formula & symmetry & case & functional & remark & result & experiment \\
\hline
Ga$_2$Hf$_5$C$_3$ & R$\bar{3}$m, #166 & +0.8% biaxial strain in the (10-10) plane & r²SCAN & - & lattice constant a 3.279 Å; lattice constant c 50.03 Å; density 11.35 g/cm³; mean distance to the nearest neighbour 2.392 Å; shortest distance from Hf to its first shell of neighbours 2.223 Å; longest distance from Hf to its first shell of neighbours 2.358 Å & - \\
AlPdPtMn & F$\bar{4}$3m, #216 & at 4 GPa & GGA-PBEsol & - & lattice constant a 6.070 Å; density 11.39 g/cm³; mean distance to the nearest neighbour 2.629 Å; mean distance from the Al site to its 8 nearest neighbours 2.629 Å & - \\
C$_7$H$_7$BrN$_2$S & P$\bar{1}$, #2 & at 1 GPa & HSE06+D3 & - & lattice constant a 5.218 Å; lattice constant b 8.443 Å; lattice constant c 9.311 Å; density 1.922 g/cm³; mean distance to the nearest neighbour 1.189 Å; shortest distance from Br to its first shell of neighbours 1.885 Å & C7H7BrN2S (P-1): a = 5.531, b = 8.532, c = 9.425 Å (single crystal, 100 K, single-crystal X-ray diffraction, on the paper's own axes) \\
CF$_5$NS$_2$ & P$\bar{1}$, #2 & - & HSE06+D3 & doubtful: two programs disagree under rev-vdW-DF2 & lattice constant a 4.842 Å; lattice constant b 7.318 Å; lattice constant c 7.945 Å & a = 4.851, b = 7.407, c = 7.946 Å (single crystal, low-temperature single-crystal X-ray diffraction, on the paper's own axes) \\
Fe$_4$Sb$_4$Se$_3$S & P1, #1 & at 5 GPa & r²SCAN & - & lattice constant a 5.981 Å; lattice constant b 6.080 Å; lattice constant c 6.085 Å; density 8.003 g/cm³; mean distance to the nearest neighbour 2.344 Å; shortest distance from S to its first shell of neighbours 2.204 Å & - \\
neptunium diboride & P6/mmm, #191 & - & GGA-PBEsol & - & lattice constant a 3.020 Å; lattice constant c 3.957 Å; density 13.74 g/cm³; mean distance to the nearest neighbour 2.041 Å & a = 3.165, c = 3.975 Å (hexagonal), density = 12.47 g/cm³ (hexagonal, theoretical density) \\
ZnAgAsO$_4$ & I$\bar{4}$, #82 & - & HSE & - & lattice constant a 5.046 Å; density 4.860 g/cm³; mean distance to the nearest neighbour 1.833 Å & - \\
SnFe$_7$ & I4/mmm, #139 & -3% uniaxial strain along [001] & GGA-PBEsol & - & lattice constant a 4.073 Å; lattice constant c 11.54 Å; density 8.841 g/cm³; mean distance to the nearest neighbour 2.462 Å; shortest distance from Sn to its first shell of neighbours 2.567 Å; longest distance from Sn to its first shell of neighbours 2.884 Å & - \\